{"compound": "monoclinic BiIn₂SbSe₄Te₂", "space_group": "Cm, No. 8", "method": "HSE06+D3(BJ)", "average volume per atom [A^3/atom]": 26.9}
{"compound": "monoclinic SnAu₄Sb", "space_group": "C2/m, No. 12", "method": "PET-OMAD-S (machine-learned potential)", "average volume per atom [A^3/atom]": 20.4}
{"compound": "LiZnSbO4", "space_group": "I-4", "method": "PBEsol+U", "average volume per atom [A^3/atom]": 13.7}
{"compound": "monoclinic ordered Hf₀.₅Ti₀.₅Se₂", "space_group": "P2/m, No. 10", "system": "at 2 GPa", "method": "HSE06+D3(BJ)", "average volume per atom [A^3/atom]": 21.1}
{"compound": "tetragonal FeTi₄", "space_group": "I4/m, No. 87", "system": "+0.8% biaxial strain in the (001) plane", "method": "MACE-MPA-0 (machine-learned potential)", "average volume per atom [A^3/atom]": 15.4}
{"compound": "rhombohedral VRbF₆", "space_group": "R3̄m, No. 166", "method": "r2SCAN meta-GGA", "average volume per atom [A^3/atom]": 15.5}
{"compound": "chalcopyrite MgGeSb₂", "system": "at 1.5 GPa", "method": "r2SCAN meta-GGA", "average volume per atom [A^3/atom]": 30.5}
{"compound": "CoSb3", "space_group": "Im-3", "system": "at 1 GPa", "method": "r2SCAN meta-GGA", "average volume per atom [A^3/atom]": 23.0, "observed": "CoSb3 (Im-3) at ambient pressure: volume 23.05 Å³/atom (diffraction)"}
{"compound": "YScZnAg", "space_group": "P4mm", "method": "r2SCAN meta-GGA", "average volume per atom [A^3/atom]": 21.1}
{"compound": "tetragonal CuAu₂SbSe₄", "space_group": "I4̄2m, No. 121", "system": "at 2 GPa", "method": "DFT (PBEsol)", "average volume per atom [A^3/atom]": 24.2}
{"compound": "orthorhombic ordered Mo₀.₅W₀.₅Fe₄", "space_group": "Cmmm, No. 65", "method": "DFT (PBEsol)", "remark": "doubtful: it relaxed to a cell whose proportions differ from the given one's by over 8%", "average volume per atom [A^3/atom]": 11.9}
{"compound": "orthorhombic ordered Ga₀.₇₅Al₀.₂₅P₀.₅As₀.₅", "space_group": "Fmm2, No. 42", "method": "r2SCAN meta-GGA", "average volume per atom [A^3/atom]": 21.5}
{"compound": "rhombohedral Ge₃Bi₂Se₂Te₄", "space_group": "R3m, No. 160", "method": "DFT-LDA", "average volume per atom [A^3/atom]": 27.1}
{"compound": "omega-phase titanium", "method": "GFN1-xTB (tight binding)", "average volume per atom [A^3/atom]": 18.3, "observed": "Ti (P63/mmc): volume 17.66 Å³/atom (diffraction)"}
{"compound": "monoclinic Cu₂ThSr₂S₅", "space_group": "C2/m, No. 12", "method": "HISS+SOC", "average volume per atom [A^3/atom]": 22.6}
{"compound": "tetragonal KCsS", "space_group": "P4/nmm, No. 129", "method": "r2SCAN meta-GGA", "average volume per atom [A^3/atom]": 36.1}
{"compound": "trigonal Cd₅MgS₂Te₄", "space_group": "P3m1, No. 156", "system": "at 6 GPa", "method": "r²SCAN+D3(BJ)-ATM", "average volume per atom [A^3/atom]": 28.0}
{"compound": "tetragonal Nb₄Ta₃", "space_group": "I4/mmm, No. 139", "system": "+0.75% biaxial strain in the (110) plane", "method": "DFT (PBEsol)", "average volume per atom [A^3/atom]": 17.7}
{"compound": "cubic ordered Cd₀.₇₅Zn₀.₂₅O", "space_group": "P4̄3m, No. 215", "method": "DFT (PBEsol)", "average volume per atom [A^3/atom]": 14.9}
{"compound": "Sn2TiSe4Te2", "space_group": "C2/m", "system": "at 6 GPa", "method": "DFT-LDA", "average volume per atom [A^3/atom]": 22.7}
{"compound": "rock-salt titanium mononitride", "method": "DFT-LDA", "average volume per atom [A^3/atom]": 9.1, "observed": "volume 9.51 Å³/atom (diffraction)"}
{"compound": "orthorhombic PtPdEu₂Ge₆", "space_group": "Amm2, No. 38", "method": "HSE06 hybrid DFT", "average volume per atom [A^3/atom]": 20.3}
{"compound": "hexagonal Mg₅Ag", "space_group": "P6̄2m, No. 189", "method": "DFT (PBEsol)", "average volume per atom [A^3/atom]": 20.4}
{"compound": "cubic copper(I) tetracyanoborate", "space_group": "P4̄3m, No. 215", "method": "HSE06 hybrid DFT", "average volume per atom [A^3/atom]": 16.1}